Simulation summary

According to r2SCAN, ordered Sc₂Se₂.₅S₀.₅ in Pm has a volume of 24.3 Å^3/atom.
According to r2SCAN, In₃Al₄P₄As₃ in R3m has a volume of 23.7 Å^3/atom.
At the TM level, Cu₃TaS₄ (copper tantalum sulfide) in P4̄3m shows a volume of 18.4 Å^3/atom.
According to PET-OMAD-S (machine-learned potential), AgZn₄Al₂ in C2/m has a volume of 15.7 Å^3/atom.
At the HSE06+D3 level, CaZnAsI in R3̄m shows a volume of 27.8 Å^3/atom.
In experiments on CrSi2 (P6422), the volume is 12.02 Å³/atom (diffraction). At the optB88-vdW level, CrSi₂ (chromium disilicide) in Fddd shows a volume of 12.0 Å^3/atom.
At the LDA level, BaMg₄Sn₂Si in P4/mmm shows a volume of 25.1 Å^3/atom.
At the r²SCAN+rVV10 level, Ta2CO in P4/mmm shows a volume of 11.0 Å^3/atom.
At the PBEsol level, PtAlPb in F4̄3m shows a volume of 21.0 Å^3/atom.
According to PBEsol+D3, CsKPbF₆ in P3m1 ((0001) in-plane biaxial strain of -1%) has a volume of 17.6 Å^3/atom.
At the r²SCAN+rVV10 level, ZrTiN₂O in C2/m shows a volume of 12.1 Å^3/atom.
In experiments on Ga (Cmcm), the volume is 18.68 Å³/atom (257 K, diffraction). At the PBEsol level, hcp Ga in P63/mmc shows a volume of 17.8 Å^3/atom.
According to PBEsol, Y₇InO₁₂ in Pm has a volume of 12.5 Å^3/atom.
According to SOGGA11, Rb₃K₃Te₂SSe₃ in R3 has a volume of 50.1 Å^3/atom.
At the PBEsol level, YNi2GeAs in I4mm shows a volume of 15.5 Å^3/atom.
At the PBEsol level, Rb₂V₂Br₃Cl₃ in Pm (remark: not the ground state; doubtful: two programs disagree under PBEsol) shows a volume of 27.5 Å^3/atom.